At the PET-MAD-S 1.6 (machine-learned potential) level, MoTiN2 (P-6m2) shows an atomic volume of 9.6 Å^3/atom.
At the PBE level, Ti2CN (Pmm2) shows an atomic volume of 10.4 Å^3/atom.
At the MS2 level, Sn2Ge5Si (P3m1) shows an atomic volume of 25.4 Å^3/atom.
According to r2SCAN+D3(BJ)-ATM, chalcopyrite copper gallium telluride has an atomic volume of 27.0 Å^3/atom.
According to PET-MAD-S 1.6+D3(BJ) (machine-learned potential), Zn2PI (R3m) (under an applied pressure of 1.5 GPa) has an atomic volume of 24.1 Å^3/atom.
According to PET-OMat-S (machine-learned potential), Ni2CuSn (F-43m) has an atomic volume of 13.4 Å^3/atom. Experiment gives Ni2CuSn (Fm-3m) a volume of 13.05 Å³/atom (diffraction).
At the PBE level, SRO (Cmcm) shows an atomic volume of 12.5 Å^3/atom. In the lab, SrRuO3 (Pnma) shows a volume of 12.08 Å³/atom (diffraction).
According to MACE-MPA-0 (machine-learned potential), B2 NiMn (Pm-3m) (-1.5% axial strain in the [111] direction) has an atomic volume of 12.5 Å^3/atom. When unstrained NiMn (Pm-3m) is measured, the volume is 13.23 Å³/atom (diffraction).